Calculated properties

Calculations on Be3S3SeZn in R3m with DFT-PBEsol yield a hole mass (harmonic mean over directions) of 0.428 m_e, a shear modulus (Hill average) of 50.36 GPa, a Young's modulus (Hill average) of 126.2 GPa, an elastic constant C11 of 155.4 GPa and an elastic constant C12 of 48.66 GPa.
With PBE+U, we obtain for Mn2AlO5 in Cmcm a net moment of 0.9 μB per atom.
Calculations on NiAs-type MnSe in P63/mmc (+2% biaxial strain in the (0001) plane, other dimensions held) with PET-OMat-S (machine-learned potential) yield an energy relative to the unstrained cell of 4.524 meV/atom and a mean in-plane stress, positive in tension of 1.810 GPa.
Calculations on Hf2N4NbZr in P2/m (-1.2% biaxial strain parallel to (001)) with SevenNet-0 (machine-learned potential) yield an energy relative to the unstrained cell of 3.088 meV/atom and a mean in-plane stress, positive in tension of -3.655 GPa.
Calculations on In3P2As in Imm2 with HSE06@PBE yield a calculated smallest direct gap of 1.091 eV.
Calculations on Hf2MoN4Zr in P3m1 with PET-OMAD-S (machine-learned potential) yield a volume of 11 Å³ per atom.
With PET-OMAD-S (machine-learned potential), we obtain for InGa3N4 in P3m1 a volume of 12 Å³ per atom.
With PET-MAD-S 1.6 (machine-learned potential), we obtain for BOW4 in I-4m2 (remark: without LO-TO splitting) a top optical phonon of 732 cm⁻¹.
Calculations on Mg2O3Zn in P-3m1 (+0.75% biaxial strain parallel to (0001)) with DFT-PBEsol yield a lowest optical phonon at the zone centre (negative if imaginary) of 139.3 cm⁻¹, a mean electronic relative permittivity of 3.743, a long-wavelength refractive index (mean over directions) of 1.935 and a birefringence (extraordinary less ordinary index) of -0.029.
Calculations on HgS4Se2Zn5 in Cm with SevenNet-0+D3(BJ) (machine-learned potential) yield a volume of 21 Å³ per atom.
Calculations on a sheet of In2GaBi3S9 with DFT-PBEsol yield a calculated smallest direct gap of 1.632 eV.
With DFT-r2SCAN, we obtain for CuNb in P4/mmm a volume of 15 Å³ per atom.
With DFT-PBE, we obtain for Ba3Hf2O9Zr in P4/mmm (remark: doubtful: it includes the strain energy of another functional's geometry) an energy of formation of -3.4 eV per atom.
Calculations on Fe2MnPd in P3m1 (-1% biaxial strain parallel to (0001)) with SevenNet-l3i5 (machine-learned potential) (remark: not the ground state) yield an energy relative to the unstrained cell of 7.304 meV/atom and a mean in-plane stress, positive in tension of -10.91 GPa.
With DFT-r2SCAN, we obtain for Pd2Au in Immm (+2.25% shear strain between [100] and [010]) a calculated band gap of 0.0 eV.
Calculations on Ba2S4Zr in I4/mmm (+1% biaxial strain parallel to (001)) with DFT-PBEsol yield a calculated smallest direct gap of 0.642 eV.
With PBE+D3(BJ), we obtain for Nb2S8SnZr in P3m1 (+1.6% biaxial strain parallel to (0001)) a volume of 21 Å³ per atom.
With DFT-PBE, we obtain for TiWO5 in I4mm (remark: doubtful) a hole mass (harmonic mean over directions) of 1.423 m_e.
With optB88-vdW, we obtain for niobium oxyphosphate in Cc (using the NbSbO5 cell parameters) (remark: doubtful) a hole mass (harmonic mean over directions) of 2.408 m_e.
Calculations on BaO6SnSrZr in F-43m (+3% [001] uniaxial strain, lateral dimensions fixed) with DFT-PBEsol (remark: doubtful) yield an energy relative to the unstrained cell of 10.93 meV/atom.
With Stillinger-Weber (force field), we obtain for Hg6SSe5 in P3m1 (remark: without LO-TO splitting) a top optical phonon of 334 cm⁻¹.
Calculations on HfSnSi2O8 in I-4m2 with SCAN yield a calculated band gap of 3.6 eV.
Calculations on ordered Hf0.5Zr0.5O2 in P-4m2 ([110]–[001] shear strain: +1.12%) with PW91 yield a mean electron mass of 0.89 electron masses.
Calculations on BiGaGeSe4 in I-4m2 with DFT-PBEsol yield a density of states at the Fermi level of 0.295 states/eV per atom.
Calculations on MoN2Ti in P-6m2 (-2% biaxial strain parallel to (10-10)) with DFT-PBE yield a volume of 10 Å³ per atom.
With DFT-PBEsol, we obtain for CuIn in Pm-3m (remark: doubtful) a mean Fermi velocity of 11.24 10⁵ m/s.
With DFT-PBEsol, we obtain for PtSn4 in Ccce a volume of 23 Å³ per atom. When it is measured, the volume is 23.39 Å³/atom (diffraction).
With GFN1-xTB (tight binding), we obtain for MoS2Se2W in Pm (-4.5% equibiaxial strain in (001), other strain components zero) (remark: without LO-TO splitting) a top optical phonon of 419 cm⁻¹.
With SevenNet-0 (machine-learned potential), we obtain for CaO6PbZr2 in Pmm2 an energy of formation of -2.8 eV per atom.
Calculations on 15R-zinc sulfide ([11-20]–[1-100] shear strain: +6.75%) with DFT-PBE yield a mean electron mass of 0.17 electron masses. Measurements on unstrained ZnS (phase not stated) find an electron mass of 0.28 m_e (at Γ).
Calculations on BaLaCo2O6 in P4/mmm (spins ferromagnetic) with DFT-PBE (remark: doubtful) yield a largest spin moment on one atom of 1.773 μB.
Calculations on Ca2InSb in Amm2 with DFT-PBE yield a density of states within about 0.2 eV of the Fermi level of 0.674 states/eV per atom and a mean Fermi velocity of 3.621 10⁵ m/s.